* tetragonal molybdenum disilicide, (110)-plane biaxial strain: +1.5%: DFT-PBE (remark: without LO-TO splitting) top optical phonon 402 cm⁻¹ [lab value: unstrained MoSi2 (I4/mmm): highest zone-centre phonon 440 cm⁻¹ (Raman scattering)]
* Al2Ga2PAs3 [P-4m2], (001)-plane biaxial strain: +1%: DFT-PBEsol lowest optical phonon at the zone centre (negative if imaginary) 70.34 cm⁻¹
* Mo2Ta3C5 [Immm], (100)-plane biaxial strain: -1%: DFT-PBE volume 10.8 Å³ per atom
* Ga2CaSrH2F8 [I4/mmm], (100)-plane biaxial strain: +1%: DFT-PBE theoretical band gap 4.53 eV
* LiVP3O10H [C2]: DFT-PBEsol largest spin moment on one atom 1.484 μB
* ordered Ge0.25Si0.75 [P3m1], at 2 GPa: B3LYP theoretical band gap 1.65 eV
* ordered Mg0.5Hg0.5S [R3m]: rev-vdW-DF2 volume 22.0 Å³ per atom
* ordered W0.875Mo0.125 [P-4m2]: GFN1-xTB (tight binding) volume 17.8 Å³ per atom
* ordered Zr0.25Ti0.75O2 [P-4m2], -3.6% biaxial strain parallel to (110), zero out-of-plane strain: hybrid DFT (HSE06) theoretical band gap 3.56 eV
* CdSnO2 [P4mm]: SevenNet-0 (machine-learned potential) (remark: doubtful: it includes the strain energy of another functional's geometry) energy of formation -1.05 eV per atom
* CdI2-type iron(II) iodide, +2% axial strain in the [11-20] direction: rev-vdW-DF2 net moment 0.00 μB per atom
* Cd2MgSe3 [P3m1], ordered, space group P3m1, 33% unlike pairs: DFT-PBEsol (remark: doubtful: it includes the strain energy of another functional's geometry) energy of formation -0.75 eV per atom
* SnTiS4 [P-3m1], (0001)-plane biaxial strain: -0.8%: PBE+D3(BJ) volume 20.2 Å³ per atom
* TiSi2O6 [C222], (100)-plane biaxial strain: -2.25%: DFT-PBEsol hole mass (harmonic mean over directions) 2.100 m_e, mean in-plane stress, positive in tension -3.409 GPa
* ordered Ga0.5Al0.5P [P-4m2]: DFT-PBE volume 20.9 Å³ per atom
* Ni5Pd [P-6m2]: DFT-PBE density of states within about 0.2 eV of the Fermi level 2.092 states/eV per atom, spin polarisation near the Fermi level -82.24 %, largest spin moment on one atom 0.723 μB
* Mg4SSe2Te [P3m1]: DFT-PBEsol density 3.210 g/cm³, mean distance to the nearest neighbour 2.553 Å, lattice constant a 4.252 Å, lattice constant c 13.70 Å, mean distance from the Mg site to its 4 nearest neighbours 2.598 Å
* zinc selenide [P4_2/mnm]: DFT-PBEsol bulk modulus 59 GPa [lab value: ZnSe (F-43m): bulk modulus 64.9 GPa (polycrystal, ultrasonic pulse-echo overlap)]
* ordered AlSe0.75S0.25 [P3m1], (0001)-plane biaxial strain: +1.6%: r²SCAN+D3(BJ) mean electron mass 0.47 electron masses
* GeSi2C3 [P6_3mc], (11-20)-plane biaxial strain: -1.6%: GLLB-SC hole mass (harmonic mean over directions) 0.607 m_e
* Sn8AgSb [C222]: DFT-PBEsol volume 26.7 Å³ per atom
* NbVZn6 [P4/mmm], +3% biaxial strain in the (001) plane, other dimensions held: DFT-PBE density of states within about 0.2 eV of the Fermi level 0.482 states/eV per atom, energy relative to the unstrained cell 18.93 meV/atom, mean in-plane stress, positive in tension 7.028 GPa
* titanium dioxide [Fd-3m]: PET-OMAD-S (machine-learned potential) volume 24.1 Å³ per atom [lab value: TiO2 (P42/mnm): volume 10.41 Å³/atom (diffraction)]
* rhenium ditelluride [Pa-3]: HSEsol theoretical band gap 0.00 eV
* L12 Ru3Nb, at 7.5 GPa: DFT-PBEsol density of states within about 0.2 eV of the Fermi level 1.050 states/eV per atom, mean Fermi velocity 5.139 10⁵ m/s
* TaZrSiGe [Pmm2], at 16 GPa: DFT-PBE lattice constant a 3.679 Å, lattice constant b 7.519 Å, lattice constant c 4.593 Å, density 9.747 g/cm³, mean distance to the nearest neighbour 2.612 Å, shortest distance from Si to its first shell of neighbours 2.586 Å
* ordered GaSe0.625S0.375 [Cm], (100)-plane biaxial strain: -1.2%: r²SCAN+D3(BJ) theoretical band gap 1.78 eV
* Zn2SeTe [R3m], +1% biaxial strain in the (0001) plane: Stillinger-Weber (force field) volume 25.9 Å³ per atom
* ideal β-cristobalite germanium dioxide: DFT-PBEsol (remark: without LO-TO splitting) top optical phonon 1084 cm⁻¹ [lab value: GeO2 (rutile, P42/mnm): highest zone-centre phonon 870 cm⁻¹ (B2g Raman)]
* Sn2KBr5 [I4/mcm]: PET-MAD-S 1.6 (machine-learned potential) volume 32.5 Å³ per atom
* PbGeSeTe [R3m]: DFT-PBEsol hole mass (harmonic mean over directions) 0.113 m_e
* SnZr2HfO8 [Pmm2]: MACE-MPA-0 (machine-learned potential) lowest optical phonon at the zone centre (negative if imaginary) -87.41 cm⁻¹